orthorhombic TlScHfSe4 (No. 62) / r2SCAN meta-GGA / volume 25.5 Å^3/atom
rhombohedral TlBa2ReO6 (No. 148) / r2SCAN meta-GGA / volume 16.9 Å^3/atom
triclinic Ag13Te (No. 2) / r²SCAN+rVV10 / volume 18.5 Å^3/atom
Heusler LaCu2In / r2SCAN meta-GGA / volume 20.1 Å^3/atom [measured: volume 20.04 Å³/atom (diffraction)]
Ca2MgSi3 (Pnnm) / DFT (PBEsol) / volume 21.3 Å^3/atom
Sn3O2F2 (C2/c) / r²SCAN+rVV10 / volume 17.3 Å^3/atom
AcFeO3 (R-3c) / HSE06 hybrid DFT / volume 12.6 Å^3/atom
tetragonal CuMg2InS4 (No. 121) / r2SCAN meta-GGA / volume 21.9 Å^3/atom
Mg4PtF12 (P21212) / r2SCAN meta-GGA / volume 11.9 Å^3/atom
monoclinic In2Si2O7 (No. 14) / r²SCANh / volume 11.8 Å^3/atom [measured: In2Si2O7 (C2/m): volume 11.89 Å³/atom (300 K, diffraction)]
hexagonal ScTaC2 (No. 194) / r2SCAN meta-GGA / volume 11.7 Å^3/atom
monoclinic Ni2SiAs (No. 14) / r2SCAN meta-GGA / volume 13.2 Å^3/atom